First-principles data

r2SCAN gives SnNaSb (#186) a Voigt–Reuss–Hill shear modulus of 15.60 GPa, a Young's modulus (Voigt–Reuss–Hill average) of 38.98 GPa, an elastic constant C11 of 59.95 GPa, an elastic constant C12 of 15.80 GPa and an elastic constant C13 of 16.05 GPa.
PET-MAD-S 1.6+D3(BJ) (machine-learned potential) predicts that CdRb2F2Cl2 (#123) has an enthalpy of formation of -2.4 eV/atom.
optB88-vdW predicts that a sheet of SnMgO2 (-3% uniaxial strain along a shortest lattice vector) (remark: doubtful) has an ionisation energy of 3.9 eV.
SevenNet-l3i5 (machine-learned potential) predicts that MgHgAsBr (P3m1) has an atomic volume of 32 Å^3/atom.
PBEsol predicts that Bi6AlGa5 (#156) has an enthalpy of formation of 0.1 eV/atom.
rev-vdW-DF2 gives Ge2InSbTe5 (P-3m1) (+2.4% biaxial strain in the (0001) plane) a lattice parameter along the a axis of 4.335 Å, a lattice constant c of 33.72 Å, a calculated density of 6.174 g/cm^3, an average nearest-neighbor distance of 2.956 Å, a distance from indium to the closest atom in its first coordination shell of 2.960 Å and a distance from indium to the furthest atom in its first coordination sphere of 3.138 Å. Experiment gives unstrained Ge2InSbTe5 (trigonal, P-3m1) a density of 6.4356 g/cm³ (X-ray density from lattice parameters).
PBE gives Nb3ZrO8 (#8) a DOS within ~0.4 eV of EF of 0.391 states/eV per atom.
PBE predicts that ordered ZnGa0.5Al1.5O4 (#8) (-2% uniaxial strain along [001]) has a lattice parameter along the a axis of 17.40 Å, a lattice parameter b of 3.156 Å, a lattice constant c of 5.293 Å, a calculated density of 4.705 g/cm^3, an average nearest-neighbor distance of 1.913 Å and a distance from gallium to the closest atom in its first coordination shell of 1.827 Å.
PBEsol gives Cu5In3O4 (#12) (at 15 GPa) a DOS within ~0.4 eV of EF of 0.272 states/eV per atom.
LDA gives MoNb (#65) (+3% biaxial strain in the (100) plane) a theoretical Eg of 0.0 eV.
GFN1-xTB (tight binding) predicts that gallium(III) phosphide (GaP) (#186) (on the lattice of InP) (remark: without LO-TO splitting) has a highest optical phonon frequency at Γ of 242 cm⁻¹. In experiments on unstrained GaP (zinc blende, F-43m), the highest zone-centre phonon is 367 cm⁻¹ (Raman spectroscopy).
r2SCAN gives ordered In0.2Al0.8P0.5Sb0.5 (#8) (+1.5% uniaxial strain along [010]) a directional harmonic mean hole mass ⟨1/mh*⟩⁻¹ of 0.339 m_e, a strain energy Es of 1.743 meV/atom and a σ_uniaxial (tensile > 0) of 1.447 GPa.
GFN1-xTB (tight binding) predicts that 21R-carborundum (#160) (-2% biaxial strain in the (0001) plane) has an electron band mass of 0.58 m_e. In the lab, unstrained SiC (α, wurtzite, P63mc) shows an electron mass of 0.6 m_e.
WC gives VTeF2 (#123) (remark: not the ground state) an enthalpy of formation of -1.9 eV/atom.
r2SCAN predicts that tetragonal perovskite monostrontium ruthenate (#140) (-3% biaxial strain in the (001) plane) has a total magnetic moment per atom of 0.4 Bohr magnetons per atom. In experiments on unstrained SrRuO3 (perovskite), the saturation moment per atom is 0.32 μB (approximate, ground state).
LDA gives ordered W0.5Mo0.5N (#156) (-2.4% biaxial strain in the (0001) plane, other dimensions held) a DOS within ~0.2 eV of EF of 0.343 states/eV per atom.
PBE+D3(BJ) predicts that ordered Hf0.5Ti0.5GeO4 (#25) (+3% uniaxial strain along [010]) has an electron band mass of 0.39 m_e.
r2SCAN gives CuInOTe (#25) (at 2 GPa) a DOS within ~0.2 eV of EF of 0.274 states/eV per atom and a mean Fermi speed of 4.079 10⁵ m/s.
vdW-DF-cx gives InBiO2S (#107) an enthalpy of formation of -1.1 eV/atom.
vdW-DF-cx gives Na2PNO6 (#6) (remark: doubtful) a directional harmonic mean hole mass ⟨1/mh*⟩⁻¹ of 7.569 m_e.
PET-OMat-S (machine-learned potential) gives Ba2SbI (#156) an atomic volume of 53 Å^3/atom.
PBEsol predicts that GaYScN3 (#156) has a bulk elastic modulus of 195 GPa.
PBE gives VScSi2S2 (#99) an atomic volume of 15 Å^3/atom.
PBE+U gives CrIn2RbF10 (#51) a lattice parameter along the a axis of 8.014 Å, a lattice parameter b of 7.763 Å and a lattice constant c of 6.743 Å.
PET-OMAD-S (machine-learned potential) predicts that ordered Cd0.5Zn0.5O (#115) (+4.5% shear strain between [110] and [001]) has a lowest zone-centre optic mode frequency (negative when imaginary) of 92.34 cm⁻¹.
r2SCAN+rVV10 gives cubic perovskite CsCaCl3 (Pm-3m) (+1.5% biaxial strain in the (110) plane) (remark: without LO-TO splitting) a highest optical phonon frequency at Γ of 280 cm⁻¹.
PBE predicts that europium digermanide (EuGe2) (#191) (+3% biaxial strain in the (0001) plane) has a theoretical Eg of 0.0 eV.
PET-OMat-S (machine-learned potential) gives InGa3As4 (P3m1) an elastic constant C44 of 27.77 GPa, a νH of 0.258, a Vickers hardness (empirical model) of 4.872 GPa, an isotropic aggregate VP of 4.393 km/s, an isotropic aggregate VS of 2.510 km/s and a Debye characteristic temperature from elastic data of 282.9 K.
PBE predicts that beta-Li3PO4 (Pmn21) (+0.8% uniaxial strain along [001]) has a distance from lithium to the furthest atom in its first coordination sphere of 2.035 Å and an average lateral strain of -0.162 %.
PBEsol predicts that ZrTiO4 (F-43m) has a calculated density of 2.059 g/cm^3, a lattice parameter along the a axis of 8.686 Å and an avg. NN distance at the Zr site (4 neighbors) of 1.953 Å. When ZrTiO4 (orthorhombic, Pbcn) is measured, the density is 5.06 g/cm³.
PBEsol predicts that AlGa2PAs2 (#119) (-3.6% biaxial strain in the (100) plane) has a theoretical Eg of 0.6 eV.
LAK predicts that Sn2Pb2Au (#37) has a DOS within ~0.2 eV of EF of 0.479 states/eV per atom.